The point defect As_O (next to 2 Ti) in tetragonal Ti3SiO8 (No. 115) (1/16 substitution) was studied in DFT (PBEsol), where its cell parameter a equals 5.754 Å, its lattice parameter c equals 8.430 Å, its ⟨d_NN⟩ (dopant site, 2-fold coordination) equals 2.388 Å and its volumetric strain based on volume per atom equals 4.033 %.

Within DFT (PBEsol), a (001) film of TaB (about 8 Å thick) is found to have a cell parameter a of 3.266 Å, a lattice constant b of 8.654 Å, a mean distance to the closest neighbouring atom of 2.068 Å and a geometric thickness (center to center of the outermost atoms) of 6.130 Å.

Within r2SCAN meta-GGA, the point defect B_C in hexagonal LiC6 (No. 191) (with 5.56% boron) is found to have a cell parameter a of 4.342 Å, a lattice parameter c of 3.693 Å, a ⟨d_NN⟩ (dopant site, 3-fold coordination) of 1.493 Å and a volumetric strain based on volume per atom of 2.477 %.

The point defect Nb_Cu in cubic Cu (copper) (No. 225) (1/27 substitution) was studied in r2SCAN meta-GGA, where its cell parameter a equals 3.612 Å, its ⟨d_NN⟩ (dopant site, 12-fold coordination) equals 2.594 Å and its volumetric strain based on volume per atom equals 2.845 %.

Within rVV10, Sn2SSe (Pmn21) is found to have a cell parameter a of 4.156 Å, a lattice constant b of 11.70 Å and a lattice parameter c of 4.521 Å.

Within DFT (PBE), beta-cristobalite silicon dioxide (No. 122) is found to have a cell parameter a of 5.043 Å and a lattice parameter c of 7.383 Å. When SiO2 (I-42d) is measured, a = 5.07, c = 7.17 Å (β-cristobalite).

Within r2SCAN+D3(BJ), monoclinic NbMoS4 (No. 8) is found to have a cell parameter a of 12.16 Å, a lattice constant b of 3.263 Å and a lattice parameter c of 5.655 Å.

Within DFT (PBE), Ge2TiSnO6 (R3m) is found to have a cell parameter a of 5.656 Å and a lattice parameter c of 14.47 Å.

monoclinic ordered Ge1.5Si1.5N4 (No. 5) was studied in DFT (PBEsol), where its cell parameter a equals 9.399 Å, its lattice constant b equals 6.664 Å and its lattice parameter c equals 6.600 Å.

trigonal Li3YBi2 (No. 164) was studied in DFT (PBE), where its cell parameter a equals 4.654 Å and its lattice parameter c equals 7.287 Å.

trigonal ordered WS0.75Se1.25 (No. 156) was studied in PBE+D3(BJ), where its cell parameter a equals 3.231 Å and its lattice parameter c equals 25.05 Å.

The point defect Ni_Pt (next to 12 Pt) in cubic Pt7Au (No. 225) (1/28 substitution) was studied in DFT (PBEsol), where its cell parameter a equals 7.853 Å, its ⟨d_NN⟩ (dopant site, 12-fold coordination) equals 2.738 Å and its volumetric strain based on volume per atom equals -0.742 %.

The point defect As_C (site 3 of 6) in trigonal TaSiC2 (No. 156) (1/18 substitution) was studied in DFT (PBEsol), where its cell parameter a equals 3.200 Å, its lattice parameter c equals 16.84 Å, its ⟨d_NN⟩ (dopant site, 4-fold coordination) equals 2.441 Å and its volumetric strain based on volume per atom equals 2.482 %.

Within r2SCAN meta-GGA, Al substituting for Ga in In3GaBr3 (Pm-3m) (1 in 4) is found to have a cell parameter a of 5.926 Å, a ⟨d_NN⟩ (dopant site, 6-fold coordination) of 2.974 Å and a volumetric strain based on volume per atom of 0.161 %.

Within DFT (PBE), a (11-20) film of CoFe (about 9 Å thick) (remark: doubtful) is found to have a cell parameter a of 3.921 Å and a lattice constant b of 4.256 Å.

Within DFT (PBEsol), the point defect Sn_Al in CuPt-ordered Ga0.5Al0.5As (1/7 substitution) is found to have a cell parameter a of 4.041 Å, a lattice parameter c of 19.79 Å, a ⟨d_NN⟩ (dopant site, 4-fold coordination) of 2.632 Å and a volumetric strain based on volume per atom of 2.464 %.

Within DFT (PBE), HfZr4N5 (R-3m) is found to have a cell parameter a of 3.242 Å and a lattice parameter c of 39.72 Å.

Within DFT (PBEsol), cubic AlSn15Te16 (No. 229) is found to have a cell parameter a of 12.52 Å.

rhombohedral CoRhAl4 (No. 166) was studied in DFT (PBE), where its cell parameter a equals 4.064 Å, its lattice parameter c equals 20.06 Å, its mass density equals 4.686 g/cm^3, its mean distance to the closest neighbouring atom equals 2.446 Å and its minimum nearest-neighbour distance equals 2.407 Å.

The point defect Zn_Ga (next to 4 Sb) in trigonal Ga3AsSb2 (No. 156) (1/12 substitution) was studied in DFT (PBE), where its cell parameter a equals 4.270 Å, its lattice parameter c equals 10.56 Å, its ⟨d_NN⟩ (dopant site, 4-fold coordination) equals 2.615 Å and its volumetric strain based on volume per atom equals -0.637 %.

Within r2SCAN+D3(BJ), P substituting for S (site 1 of 2) in In2SeS (R3m) (1 in 8) is found to have a cell parameter a of 3.978 Å, a lattice parameter c of 48.70 Å, a ⟨d_NN⟩ (dopant site, 3-fold coordination) of 2.505 Å and a volumetric strain based on volume per atom of -0.449 %.

monoclinic IrTe2 (iridium ditelluride) (No. 12) was studied in r2SCAN meta-GGA, where its cell parameter a equals 20.06 Å, its lattice constant b equals 4.029 Å, its lattice parameter c equals 5.401 Å, its mass density equals 10.21 g/cm^3, its mean distance to the closest neighbouring atom equals 2.641 Å and its cell angle beta (conventional cell) equals 90.39 °. Experiment gives it a = 19.945, b = 3.996, c = 5.313 Å (powder XRD, on the paper's own axes). Experiment gives IrTe2 (P-3m1) a density of 10.3 g/cm³ (X-ray density).

Within DFT (PBEsol), the point defect Mg_Ga in tetragonal Ga2AlP3 (No. 119) (with 25% magnesium) is found to have a cell parameter a of 3.857 Å, a lattice parameter c of 16.81 Å, a ⟨d_NN⟩ (dopant site, 4-fold coordination) of 2.495 Å and a volumetric strain based on volume per atom of 3.061 %.

Within PBE+D3(BJ), the point defect As_S (site 3 of 3) in trigonal ordered MoS0.75Se1.25 (No. 156) (1/9 substitution) is found to have a cell parameter a of 3.238 Å, a lattice parameter c of 24.70 Å, a ⟨d_NN⟩ (dopant site, 3-fold coordination) of 2.549 Å and a volumetric strain based on volume per atom of -0.323 %.

Within DFT (PBE), N substituting for O (site 2 of 4) in BaSrTi2O6 (P4mm) (1 in 24) is found to have a cell parameter a of 3.973 Å, a lattice parameter c of 8.152 Å, an avg. dopant–NN distance of 1.862 Å and a volumetric strain based on volume per atom of 0.097 %.

orthorhombic ordered Ga0.2Al0.8Sb (No. 44) was studied in DFT (PBEsol), where its cell parameter a equals 4.360 Å, its lattice constant b equals 21.77 Å, its lattice parameter c equals 6.151 Å, its mass density equals 4.473 g/cm^3, its mean distance to the closest neighbouring atom equals 2.662 Å and its minimum nearest-neighbour distance equals 2.651 Å.

Within DFT (PBE), Sr substituting for Rb in RbBr (Immm) (under +3% of biaxial strain in the (110) plane, 12.5% Sr) is found to have a cell parameter a of 4.868 Å, a lattice constant b of 5.112 Å, a lattice parameter c of 7.229 Å, a ⟨d_NN⟩ (dopant site, 6-fold coordination) of 3.165 Å and a volumetric strain based on volume per atom of 0.365 %.

Within PBE+D3(BJ), the point defect Sn_In in trigonal ordered In0.25Ga0.75Se0.75S0.25 (No. 156) (1/4 substitution) is found to have a cell parameter a of 3.798 Å, a lattice parameter c of 15.86 Å, a ⟨d_NN⟩ (dopant site, 4-fold coordination) of 2.641 Å and a volumetric strain based on volume per atom of -0.290 %.

Within DFT (PBEsol), orthorhombic CdIn2Se4 (cadmium indium selenide) (No. 39) is found to have a cell parameter a of 8.276 Å, a lattice constant b of 8.255 Å, a lattice parameter c of 11.56 Å, a mass density of 5.533 g/cm^3, a mean distance to the closest neighbouring atom of 2.591 Å and an average nearest-neighbor distance around Cd (CN = 4) of 2.645 Å. As measured, CdIn2Se4 (tetragonal pseudocubic, P-42m) has a density of 5.54 g/cm³.

Within DFT (PBEsol), P substituting for S (site 4 of 4) in IrS2 (Pnma) (1 in 32) is found to have a cell parameter a of 19.64 Å, a lattice constant b of 3.583 Å, a lattice parameter c of 5.603 Å, a ⟨d_NN⟩ (dopant site, 3-fold coordination) of 2.338 Å and a volumetric strain based on volume per atom of -0.222 %.

Within r2SCAN+D3(BJ), HfSSe (P21/m) is found to have a cell parameter a of 6.086 Å, a lattice constant b of 3.684 Å and a lattice parameter c of 6.370 Å.

Within DFT (PBE), 2H-silicon carbide (No. 186) is found to have a cell parameter a of 3.097 Å, a lattice parameter c of 5.083 Å, a mass density of 3.155 g/cm^3, a mean distance to the closest neighbouring atom of 1.896 Å and a shortest distance between non-H atoms of 1.896 Å. As measured, SiC (P63mc) has a = 3.081, c = 5.039 Å (α, wurtzite) and a density of 3.2 g/cm³ (2H wurtzite, single crystal, X-ray density, X-ray diffraction).